Simulation summary

MoCaSr₂O₆ (space group Fm-3m), at p = 8 GPa by DFT (PBEsol) => V/N 13.2 A^3/atom; vs measured: MoCaSr2O6 (P21/c) at ambient pressure: volume = 13.79 Å³/atom (diffraction)
ZrPb₂GeO₆ (space group Amm2), ordered, space group Amm2, 50% unlike pairs by PBE+D3(BJ) => V/N 13.7 A^3/atom
enargite (Cu₃AsS₄), (001)-plane biaxial strain: +1.5% by DFT (PBE) => V/N 19.1 A^3/atom; vs measured: unstrained Cu3AsS4 (Pmn21): volume = 18.37 Å³/atom (diffraction)
ordered HgS₀.₅Te₀.₅ (space group P3m1), (0001)-plane biaxial strain: -0.5% by DFT (PBEsol) => V/N 29.8 A^3/atom
phosphorus(III) bromide (space group P6₃), (0001)-plane biaxial strain: -0.5% by PET-OMat-S+D3(BJ) (machine-learned potential) => V/N 33.1 A^3/atom
CuPt-ordered Ga₀.₅In₀.₅As (space group R3m) by DFT (PBEsol) => V/N 25.5 A^3/atom
ordered ZnZr₀.₅Ti₀.₅O₃ (space group C2/m), (001)-plane biaxial strain: +2% by rigid-ion Morse (force field) => V/N 12.7 A^3/atom
aluminium nitride (space group P6₃/mmc) by PBEsol+D3 => V/N 8.4 A^3/atom; vs measured: AlN (P63mc): volume = 10.43 Å³/atom (diffraction)
polar orthorhombic hafnium dioxide (space group Pca2₁) by DFT (PBE) => V/N 11.4 A^3/atom; vs measured: HfO2 (P21/c): volume = 11.53 Å³/atom (diffraction)
manganese monosulfide (space group P6₃/mmc) by DFT (PBE) => V/N 16.1 A^3/atom; vs measured: MnS (F-43m): volume = 21.95 Å³/atom (diffraction)
ordered Sn₀.₂₅Ge₀.₇₅ (space group P-3m1), (0001)-plane biaxial strain: +1.6% by DFT (PBEsol) => V/N 26.3 A^3/atom
TiSi₃O₈ (space group P3m1), (10-10)-plane biaxial strain: +1.5% by SevenNet-l3i5 (machine-learned potential) => V/N 19.3 A^3/atom
Li2TlPb (space group Fm-3m) by DFT (PBE) => V/N 21.9 A^3/atom
ordered W₀.₅Mo₀.₅O₃ (space group Pmm2), (001)-plane biaxial strain: +1.2% by PET-OMat-S (machine-learned potential) => V/N 14.5 A^3/atom
ordered Ta₀.₅Nb₀.₅W (space group P2/m), uniaxially strained by -1.5% along [010] by MACE-MPA-0 (machine-learned potential) => V/N 16.9 A^3/atom
rock-salt lead monotelluride (space group Fm-3m) by DFT (PBEsol) => V/N 33.3 A^3/atom; vs measured: volume = 33.61 Å³/atom (298 K, diffraction)
In₃La (space group Pm-3m) by rSCAN => V/N 27.0 A^3/atom
ordered Ta₀.₃₇₅Nb₀.₆₂₅N (space group Pm), at p = 16 GPa by DFT (PBEsol) => V/N 10.0 A^3/atom
MoW₂N₃ (space group P3m1) by DFT (PBE) => V/N 11.9 A^3/atom
ordered In₀.₅Sc₀.₂₅Al₀.₂₅N (space group I-4) by r2SCAN meta-GGA => V/N 13.9 A^3/atom
ZnMn₃N (space group Pm-3m), (001)-plane biaxial strain: -3% by PET-OMat-S (machine-learned potential) => V/N 10.6 A^3/atom; vs measured: unstrained ZnMn3N (Pm-3m): volume = 11.88 Å³/atom (diffraction)
ordered Sn₀.₁₂₅Si₀.₃₇₅Ge₀.₅ (space group P-4m2) by GFN1-xTB (tight binding) => V/N 24.2 A^3/atom
SrPd2Ge2 (space group I4/mmm) by MS2 => V/N 19.7 A^3/atom
arsenous iodide (space group R-3), at p = 1 GPa by DFT-LDA => V/N 33.4 A^3/atom; vs measured: AsI3 (R-3) at ambient pressure: volume = 40.19 Å³/atom (diffraction)
ScInAl4N6 (space group Cm), -0.75% biaxial strain in the (010) plane by DFT (PBEsol) => V/N 11.6 A^3/atom
ordered W₀.₇₅Mo₀.₂₅S₂ (space group P-6m2) by GFN1-xTB (tight binding) => V/N 17.1 A^3/atom
AlBN2 (space group P-62m) by rev-vdW-DF2 => V/N 11.1 A^3/atom
ordered In₀.₇₅Ga₀.₂₅P (space group R3m), (0001)-plane biaxial strain: -0.8% by GFN1-xTB (tight binding) => V/N 25.1 A^3/atom
2H-tungsten(IV) sulfide (space group P6₃/mmc), (0001)-plane biaxial strain: +1.5% by optB88-vdW => V/N 18.8 A^3/atom; vs measured: unstrained WS2 (P63/mmc): volume = 17.68 Å³/atom (diffraction)
stannic chloride (space group P2/c) by DFT-LDA => V/N 24.4 A^3/atom
AuCoFe₂ (space group P4/mmm), (110)-plane biaxial strain: -1.5% by SevenNet-l3i5 (machine-learned potential) (remark: doubtful: it relaxed to a cell whose proportions differ from the given one's by over 8%) => V/N 13.3 A^3/atom
Zn₂MgO₃ (space group I-4m2), (001)-plane biaxial strain: +1.2% by revPBE => V/N 12.7 A^3/atom